Computed values

crystal & space group & case & method & remark & result & experiment \\
\hline
LiCaP & P-62m & - & GW (G0W0 from PBE) & - & calculated minimum direct band gap 2.548 eV & - \\
Ba2FeTaO6 & P4/mmm & +3% biaxial strain in the (001) plane & PBE & not the ground state & average DOS within approximately ±0.2 eV of the Fermi level 0.233 states/eV per atom; spin polarization near the Fermi level -51.61 %; largest on-site spin moment 3.702 μ_B; average of the two in-plane principal stresses (tension taken as positive) 7.348 GPa & - \\
RuNiAl4 & R-3m & - & r2SCAN & - & formation energy from the elements -0.40 eV atom⁻¹ & - \\
Ti2V2Mn2FeCo & P4mm & -1% uniaxial strain along [001] & PBEsol & - & net magnetic moment μ 0.08 μ_B/atom & - \\
CsCu4S3 & P4/mmm & - & r2SCAN & - & volume per atom 18.9 Å^3/atom & - \\
HgTe & P6422 & - & r2SCAN & - & lowest zone-centre optic mode frequency (negative when imaginary) -25.52 cm-1 & - \\
Cd4S3Se & Pmm2 & - & PBEsol0 & - & calculated E_gap 2.18 eV & - \\
Pb2GeSiO8 & C2/m & - & LDA & - & calculated minimum direct band gap 0.260 eV & - \\
Fe3Ni4 & C2/m & -3% biaxial strain in the (100) plane & PET-OMat-S (machine-learned potential) & - & volume per atom 10.4 Å^3/atom & - \\
weberite-type Y3TaO7 & C2221 & +1.5% biaxial strain in the (001) plane & MACE-MPA-0 (machine-learned potential) & - & E_strained − E_unstrained 4.095 meV per atom; average of the two in-plane principal stresses (tension taken as positive) 3.154 GPa & - \\
InAuSb2 & P3m1 & - & PBE & - & volume per atom 32.8 Å^3/atom & - \\
B3 AlSb & - & - & PBE & - & arithmetic mean of the Voigt and Reuss shear moduli 29.05 GPa; Young's modulus (Voigt–Reuss–Hill average) 72.92 GPa; elastic tensor component C11 76.88 GPa; elastic tensor component C12 35.92 GPa; elastic tensor component C44 36.73 GPa & shear modulus = 31.9 GPa, Young's modulus = 79.4 GPa (zincblende, isotropic polycrystal average), C11 = 89.39 GPa (sphalerite, 300 K, ultrasonic wave propagation), C12 = 44.27 GPa (single crystal, 300 K), C44 = 40.76 GPa \\